[r2SCAN] monoclinic Na₂Y₄SnSe₂S₆ [C2/m, monoclinic]: calculated bandgap = 1.8 eV
[r2SCANh] triclinic Cu₁₆SiB₁₅NSe₃₁ [P1, triclinic]: calculated bandgap = 2.3 eV
[HSE06] triclinic Ca₂PbTiSi₂O₁₀ [P1̄, triclinic]: calculated bandgap = 3.9 eV
[HSE06] monoclinic NaSr₂CoN₃ [P2₁/m, monoclinic]: calculated bandgap = 1.1 eV
[HSE06] trigonal CsIr(SO₄)₂ [P3̄, trigonal]: calculated bandgap = 4.4 eV
[HSE06] MgCdGe2N4 [Pc]: calculated bandgap = 3.0 eV
[HSE06] rhombohedral TlScS₂ [R3̄m, rhombohedral]: calculated bandgap = 1.3 eV; vs measured: TlScS2 (P63/mmc): band gap = 1.51 eV (optical)
[r2SCANh] monoclinic Ag₁₅Pd₂Ir₁₅S₃₂ [Pm, monoclinic]: calculated bandgap = 1.1 eV